Calculated properties

formula	space group	system	experiment	functional	remark	result
rock-salt lead monotelluride	Fm-3m, no. 225	(110) face, t_film = 4.6 Å	PbTe (Fm-3m): ionisation energy = 5 eV (photoemission threshold)	r²SCAN+rVV10	-	ionization potential (IP) 4.8 eV
Cs1 Hg2	Fd-3m, no. 227	Rb dopant on a Cs site (Rb_Cs), 1 out of 8	-	GGA-PBE	doubtful	DOS within ~0.4 eV of E_F 0.708 states/eV per atom
Ru2 Ti1 W1	P4/mmm, no. 123	(110) face, t_film = 6.3 Å	-	GGA-PBEsol	-	work function 4.6 eV
Mg1 O4 Zn3	Amm2, no. 38	(010) face, t_film = 7.9 Å	-	CHGNet 0.3.0 (machine-learned potential)	-	surface energy γ 2.1 J/m2
Al2 As1 In1 P2	P3m1, no. 156	Se dopant on a P site (Se_P) (next to 3 Al and 1 In), x_Se = 12.5%	-	mBJ	doubtful	net spin magnetic moment per cell 0.333 μB; largest single-site spin moment (m_max) 0.009 μB
β-GaS	P63/mmc	sheet, 1 layer	bulk GaS (P63/mmc): smallest direct gap = 2.79 eV (powder, diffuse reflectance)	r²SCAN+rVV10	-	calculated smallest valence-to-conduction band gap at the same k-point 3.164 eV
C1 Mg1 Ni3	Pm-3m, no. 221	-	-	GGA-PBEsol	doubtful	DOS within ~0.4 eV of E_F 0.669 states/eV per atom
zinc-blende SiGe	-	(110) face, 4.0 Å thick hydrogen-passivated film	-	GGA-PBE	-	ionization potential (IP) 5.0 eV